First-principles data

* Fe6Si in #166, at 5 GPa: DFT-LDA magnetic moment 1.62 μB/atom
* La3Pt2Ge2 in Immm: r2SCAN meta-GGA mass density 8.869 g/cm3, mean nearest-neighbour distance 2.800 Å, a-axis lattice constant 4.342 Å, b 4.410 Å, c-axis lattice parameter 18.62 Å, average Pt-site bond length (3 nearest neighbors) 2.600 Å
* Ca2PdAu3In2 in P3m1, at 4 GPa: PBEsol+SOC calculated E_gap 0.00 eV
* GaScHf4N2 in #187, +2% uniaxial strain along [1-100], other dimensions held: DFT (PBEsol) density of states within about 0.2 eV of the Fermi energy 0.560 states/eV per atom, E_strain 5.313 meV/atom, σ_uniaxial (tensile > 0) 5.296 GPa
* Al3GaMg2O8 in #160, -2.4% biaxial strain in the (10-10) plane: DFT (PBEsol) (remark: doubtful) harmonic average of the effective mass of holes over crystal directions 3.005 m₀
* Cu4InAl in C2/m: HSE06 hybrid DFT formation energy per atom -0.11 eV atom⁻¹
* Si4H11NO2Te in #31: TASK conduction-band effective mass 2.26 m₀
* orthorhombic AgCNS: HSE06 hybrid DFT calculated E_gap 3.59 eV [measured: AgCNS (C2/c): band gap 3.4 eV (powder, nanostructure, diffuse reflectance)]
* NiAuSn6 in R-3: DFT (PBEsol) (remark: without LO-TO splitting) maximum zone-center phonon frequency (no LO-TO splitting) 233 cm⁻¹
* Hf2WSe3Te3 in P3m1: DFT-LDA formation energy per atom -0.75 eV atom⁻¹
* GePb6C6Sn in #160: LAK (remark: doubtful: it includes the strain energy of another functional's geometry) formation energy per atom 1.27 eV atom⁻¹
* NiWSe4 in P2/c: r2SCAN meta-GGA volume 19.2 Å3/atom
* Ba4Al6O12Te in I-43m: DFT (PBEsol) (remark: doubtful) harmonic average of the effective mass of holes over crystal directions 2.076 m₀
* In3PBi2 in #123: r2SCAN meta-GGA volume 26.2 Å3/atom
* SnCuPtSc in #216: PET-OMat-S (machine-learned potential) VRH shear modulus G 23.25 GPa, VRH-averaged elastic modulus E 65.56 GPa, elastic stiffness constant C11 126.2 GPa, elastic stiffness constant C12 118.7 GPa, elastic stiffness constant C44 60.71 GPa, ν_VRH 0.410
* Ni3CoSiGe in #156: DFT (PBEsol) a-axis lattice constant 3.901 Å, c-axis lattice parameter 4.974 Å, mass density 8.505 g/cm3, mean nearest-neighbour distance 2.320 Å